{"formula": "HfSn₂SSe₅", "sg": "Cm", "case": "nanosheet, 1-layer slab", "xc": "LDA", "remark": "doubtful", "ionization potential [eV]": 5.89}
{"formula": "molybdenum ditelluride", "case": "nanosheet", "xc": "SCAN", "ionization potential [eV]": 4.99}
{"formula": "ordered Sn₀.₅Si₀.₅O₂", "sg": "Pmn2₁", "case": "(100) surface plane, 8.9 Å thick", "xc": "PBE+D3(BJ)", "ionization potential [eV]": 6.10}
{"formula": "zinc-blende gallium phosphide", "sg": "F4̄3m", "case": "(110) surface plane, 5.8 Å thick", "xc": "PBE+D3(BJ)", "ionization potential [eV]": 5.38, "expt.": "ionisation energy = 6.01 eV ((110) face)"}
{"formula": "ordered CdS₀.₅Se₀.₅", "sg": "P3m1", "case": "(112̄0) surface plane, 8.4 Å thick", "xc": "PBEsol", "ionization potential [eV]": 5.98}
{"formula": "ordered CdS₀.₂₅Se₀.₂₅Te₀.₅", "sg": "R3m", "case": "(112̄0) surface plane, 11.0 Å thick", "xc": "HSE06", "ionization potential [eV]": 5.92}
{"formula": "aluminum nitride", "sg": "F4̄3m", "case": "(110) surface plane, 6.2 Å thick", "xc": "LAK", "ionization potential [eV]": 5.93, "expt.": "AlN (P63mc): ionisation energy = 9.5 eV (air-exposed epitaxial film, unchanged after sputter and anneal, synchrotron ARUPS)"}
{"formula": "MnP₂SnS₆", "sg": "C2", "case": "nanosheet, 2L", "xc": "r²SCAN+rVV10", "ionization potential [eV]": 5.69}
{"formula": "wurtzite mercury telluride", "case": "(101̄0) surface plane, 15.9 Å thick", "xc": "PBEsol", "ionization potential [eV]": 4.86, "expt.": "HgTe (F-43m): ionisation energy = 5.5 eV (photoelectric threshold)"}
{"formula": "Si₂CGe", "sg": "P3m1", "case": "(112̄0) surface plane, 3.5 Å thick", "xc": "PBE", "ionization potential [eV]": 4.82}
{"formula": "bismuth bromide", "case": "nanosheet", "xc": "r²SCAN", "ionization potential [eV]": 7.52}
{"formula": "calcium chloride", "case": "slab model of the (001) surface, thickness ≈ 10 Å, Sr substituted for the outermost Ca", "xc": "LDA", "ionization potential [eV]": 6.11}
{"formula": "bismuth telluroiodide", "sg": "P6₃mc", "case": "nanosheet, 4L", "xc": "PBE0@PBE", "remark": "doubtful", "ionization potential [eV]": 5.08}
{"formula": "β-NaFeO2-type magnesium silicon nitride", "case": "(010) surface plane, 16.2 Å thick", "xc": "r²SCAN", "ionization potential [eV]": 5.66}
{"formula": "antimony triselenide", "sg": "Pnma", "case": "nanosheet, 2L", "xc": "HSE06@PBE", "ionization potential [eV]": 5.25, "expt.": "Sb2Se3 (orthorhombic, Pbnm setting, Pnma): ionisation energy = 5.13 eV ((100) face, XPS valence band edge and secondary electron cut-off)"}
{"formula": "AlBNP", "sg": "Cm", "case": "(010) surface plane, 7.7 Å thick", "xc": "PBEsol", "ionization potential [eV]": 4.53}
{"formula": "LiZnP", "case": "(110) film, about 14 Å thick", "xc": "PW91", "ionization potential [eV]": 4.16}
{"formula": "ordered Sc₀.₅Ga₀.₅N", "sg": "Pmmn", "case": "(010) surface plane, 4.5 Å thick", "xc": "revTPSS", "ionization potential [eV]": 4.02}
{"formula": "In₂AlAs₃", "sg": "I4̄m2", "case": "(100) surface plane, 8.4 Å thick", "xc": "PBE", "ionization potential [eV]": 4.99}
{"formula": "tetragonal silver indium selenide", "case": "(110) surface plane, 6.6 Å thick", "xc": "LDA", "ionization potential [eV]": 5.77}
{"formula": "In₂AlSb₃", "sg": "I4̄m2", "case": "(100) surface plane, 9.1 Å thick", "xc": "PBEsol", "ionization potential [eV]": 4.65}
{"formula": "wurtzite InSb", "sg": "P63mc", "case": "(11-20) surface, 9.4 Å film", "xc": "HSEsol", "ionization potential [eV]": 5.22, "expt.": "InSb (F-43m): ionisation energy = 4.8 eV (sum of gap and electron affinity)"}
{"formula": "CdBe₄S₃Se₂", "sg": "R3m", "case": "(112̄0) surface plane, 7.2 Å thick", "xc": "r²SCAN+D4", "ionization potential [eV]": 6.28}
{"formula": "ordered WS₁.₅Se₀.₅", "sg": "Pmn2₁", "case": "nanosheet, 3L", "xc": "PBE+rVV10L", "remark": "doubtful", "ionization potential [eV]": 5.54}